We ran HSE06 on 2H-BaNiO3 and found that its lattice constant a is 5.645 Å and its unit-cell edge length c is 4.775 Å. As measured, it has a = 5.629, c = 4.811 Å (hexagonal). We ran HSE06 on CdZn7O8 [Pmm2] and found that its calculated widest band gap in the vicinity of the Fermi level is 2.099 eV and its calculated gap between the highest occupied and lowest unoccupied levels is 2.099 eV. When a titanium substitutional on scandium (Ti_Sc) in ScVO4 [C2/c] (1 out of 4) is calculated with r2SCAN, the lattice constant a is 6.500 Å, the unit cell dimension b is 10.50 Å, the unit-cell edge length c is 4.754 Å, the average distance from the dopant site to its 8 nearest neighbors is 2.123 Å and the per-atom volume change ΔV/V0 is -3.367 %. We ran r2SCAN+SOC on the V8Ir (100) surface [I4/mmm] (slab thickness = 4.4 Å) (remark: doubtful: it includes the strain energy of another functional's geometry) and found that its surface formation energy is 3.27 J/m^2. When the neutral aluminum vacancy (VAl) (site 2 of 2) in Al4ZrTiO10 [Amm2] (supercell size: 48 atoms) is calculated with DSH, the calculated widest band gap in the vicinity of the Fermi level is 4.453 eV, the calculated gap between the highest occupied and lowest unoccupied levels is 4.453 eV, the total spin magnetic moment of the cell is 3 μB and the maximum local spin moment is 0.818 μB. When TaW4Mo5 [P4/mmm] is calculated with PET-MAD-S 1.6 (machine-learned potential), the C44 is 94.80 GPa, the Hill-averaged Poisson ratio is 0.299, the vL (polycrystal) is 4.876 km/s, the transverse sound velocity vt of the polycrystalline aggregate is 2.611 km/s and the elastic Debye temperature θD is 344.1 K. We ran HSE06 on the (100) surface of NiCu2Al [I-4m2] (5.4 Å film) (remark: doubtful) and found that its near-Fermi-level density of states (DOS, window half-width ≈ 0.2 eV) is 0.333 states/eV per atom. When W substituting for Lu in zircon-type LuVO4 [I41/amd] (25% W) is calculated with r2SCAN+rVV10, the calculated widest band gap in the vicinity of the Fermi level is 2.136 eV and the calculated gap between the highest occupied and lowest unoccupied levels is 0.115 eV. When undoped LuVO4 (I41/amd) is measured, the band gap is 3.76 eV (optical absorption).